With DFT (PBEsol), we obtain for lanthanum yttrium oxide (LaYO$_{3}$) [P3m1, trigonal] a direction-averaged optical dielectric constant of 4.663, an orientationally averaged refractive index in the long-wavelength limit of 2.159 and an optical anisotropy Δn (n$_{e}$ − n$_{o}$) of -0.046.
With optB88-vdW, we obtain for IrCu$_{3}$Al$_{8}$ [C2, monoclinic] a DOS within ~0.4 eV of E$_{F}$ of 0.351 states/eV per atom.
Calculations on RhCoAl$_{4}$ [P4/mmm, tetragonal] with DFT-LDA yield a DOS within ~0.2 eV of E$_{F}$ of 0.426 states/eV per atom.
With PET-OMAD-S (machine-learned potential), we obtain for ZrTi$_{2}$NbSi$_{8}$ [Pm, monoclinic] a ΔH$_{f}$ of -0.65 eV atom⁻¹.
Calculations on Sr$_{2}$HfSnO$_{6}$ [P4/mmm, tetragonal] (P = 16 GPa) with DFT (PBE) yield a ΔV/V of -8.217 %.
Calculations on an atomically thin sheet of AgBiCl$_{4}$ (uniaxially strained by +1% along a shortest lattice vector) with DFT (PBEsol) (remark: doubtful) yield a harmonic average of the effective mass of holes over crystal directions of 1.351 m₀.
Calculations on CoNi$_{3}$SiV$_{3}$ [Pm, monoclinic] with MACE-MPA-0 (machine-learned potential) yield a ΔH$_{f}$ of -0.26 eV atom⁻¹.
Calculations on HgCdZnTe3 [P3m1] with SevenNet-0+D3(BJ) (machine-learned potential) yield a modulus of rigidity (Hill average) of 8.74 GPa, an E$_{Hill}$ of 24.52 GPa, a single-crystal elastic constant C11 of 54.04 GPa, a single-crystal elastic constant C12 of 35.46 GPa, a single-crystal elastic constant C13 of 34.14 GPa and a single-crystal elastic constant C33 of 65.28 GPa.
Calculations on GeMoS$_{4}$ [Imma, orthorhombic] with DFT (PBE) yield a DOS within ~0.4 eV of E$_{F}$ of 0.451 states/eV per atom.
Calculations on alpha-gallia [R$\bar{3}$c, rhombohedral] ([0001]–[1$\bar{1}$00] shear strain: +3%) with DFT (PBEsol) yield a ΔE vs. the undeformed cell of 2.198 meV/atom and a shear stress of 2.385 GPa.
With DFT (r2SCAN), we obtain for hexagonal close-packed osmium (+1.5% (0001) biaxial strain) a volume of 14.3 A^3/atom. When unstrained Os (P63/mmc) is measured, the volume is 13.98 Å³/atom (diffraction).
Calculations on Ge$_{9}$Si$_{5}$ [R3m, rhombohedral] (+1.6% (0001) biaxial strain) with Tersoff (force field) yield a volume of 22.2 A^3/atom.
With DFT (PBEsol), we obtain for Nb$_{2}$MoO$_{6}$ [P4$_{2}$/mnm, tetragonal] ([001] axis strained uniaxially by -1.5%) a DOS within ~0.4 eV of E$_{F}$ of 0.388 states/eV per atom, a ΔE vs. the undeformed cell of 2.660 meV/atom and an axial stress under uniaxial loading (tensile positive) of -4.843 GPa.
With GW (G₀W₀@PBE), we obtain for rutile titania a calculated minimum direct energy gap of 3.268 eV. As measured, it has a smallest direct gap of 3.2 eV (rutile).
Calculations on zincblende aluminium phosphide (-2.4% (110) biaxial strain) with DFT (PBE) yield a lowest optical phonon frequency at Γ (imaginary shown as negative) of 439.8 cm-1.
Calculations on HfNbSi$_{2}$ [Pmc2$_{1}$, orthorhombic] with PET-OMAD-S (machine-learned potential) yield a modulus of rigidity (Hill average) of 95.63 GPa and an E$_{Hill}$ of 238.6 GPa.